Simulation summary

## Ge3As4 (P-43m)
r2SCAN+SOC results
volume: 23 Å^3/atom

## 2H-stannic sulfide
LDA results
volume: 22 Å^3/atom

## O9Te2V2 (#43)
PET-MAD-S 1.6 (machine-learned potential) results
volume: 13 Å^3/atom
experimental value: volume 13.21 Å³/atom (diffraction)

## Fe3Sb (Pm-3m)
GGA-PBEsol results
volume: 13 Å^3/atom

## ordered Sc0.6In0.4N (#166)
PET-OMat-S (machine-learned potential) results
volume: 12 Å^3/atom

## CoNiO2 (R-3m)
GGA-PBE results
volume: 9 Å^3/atom

## β-disodium disulfide (#194), +3% equibiaxial strain in (0001)
CHGNet 0.3.0 (machine-learned potential) results
volume: 23 Å^3/atom
experimental value: unstrained NaS (R-3m): volume 26.23 Å³/atom (diffraction)

## CoPdGe (P4/nmm)
GGA-PBEsol results
volume: 13 Å^3/atom

## Sn2GeSe6 (P-31m), +1.2% biaxial strain in the (0001) plane
rev-vdW-DF2 results
volume: 26 Å^3/atom

## Ru3Co (Imm2), +3% uniaxial strain along [010]
PBE+rVV10L results
remark: doubtful
volume: 13 Å^3/atom

## F4MgMn (#123)
CHGNet 0.3.0 (machine-learned potential) results
volume: 11 Å^3/atom

## C2GePb3 (#119)
revPBE results
volume: 23 Å^3/atom

## OS3Zn4 (#8), +2.4% equibiaxial strain in (010)
PET-OMAD-S (machine-learned potential) results
volume: 18 Å^3/atom

## Cd6S5Te (#156)
AM05 results
volume: 26 Å^3/atom

## cesium strontium bromide (#1)
GGA-PBE results
volume: 44 Å^3/atom

## W4S2Se3Te3 (P3m1)
rVV10 results
volume: 22 Å^3/atom

## wurtzite CdSe (P63mc)
PET-OMat-S (machine-learned potential) results
volume: 30 Å^3/atom
experimental value: volume 28.05 Å³/atom (diffraction)

## ordered Hf0.4Zr0.6S2 (#166)
GGA-PBE results
volume: 20 Å^3/atom

## Ni3PtSi4 (#6), -1.5% equibiaxial strain in (100)
PET-OMat-S (machine-learned potential) results
volume: 13 Å^3/atom

## MnSeTe3Zn3 (#38)
PET-OMat-S (machine-learned potential) results
volume: 28 Å^3/atom

## ordered Si0.5Ge0.5 (#8), uniaxial [010] strain of +1.2%
CHGNet 0.3.0 (machine-learned potential) results
volume: 22 Å^3/atom

## NbO6Sr2Ti (#123)
MACE-MPA-0 (machine-learned potential) results
volume: 13 Å^3/atom

## LiRhZn2 (#225)
r²SCAN results
volume: 13 Å^3/atom

## carbon (#166), +1.6% equibiaxial strain in (0001)
GFN1-xTB (tight binding) results
volume: 9 Å^3/atom
experimental value: unstrained C (Fd-3m): volume 5.67 Å³/atom (303 K, diffraction)

## In2NSb (#115)
MACE-MPA-0 (machine-learned potential) results
remark: doubtful: it relaxed to a cell whose proportions differ from the given one's by over 8%
volume: 24 Å^3/atom

## HfZrO4 (Pc), -0.5% biaxial strain in the (001) plane
GGA-PBEsol results
volume: 11 Å^3/atom

## γ-Zn3P2O8 (P21/c)
GGA-PBEsol results
volume: 12 Å^3/atom
experimental value: Zn3P2O8 (C2/c): volume 12.80 Å³/atom (diffraction)

## nickel monoantimonide (#194), hexagonal wurtzite as starting point
MACE-MPA-0 (machine-learned potential) results
volume: 22 Å^3/atom

## InGaTeSe (Ima2)
GGA-PBEsol results
volume: 27 Å^3/atom

## BrClCs2I4Sn (#107), +3% equibiaxial strain in (001)
PET-OMat-S+D3(BJ) (machine-learned potential) results
volume: 42 Å^3/atom

## fcc platinum
GGA-PBE results
volume: 16 Å^3/atom
experimental value: volume 15.09 Å³/atom (diffraction)

## wurtzite zinc monoxide (#186)
PBE+D3(BJ) results
volume: 12 Å^3/atom
experimental value: volume 11.90 Å³/atom (298 K, diffraction)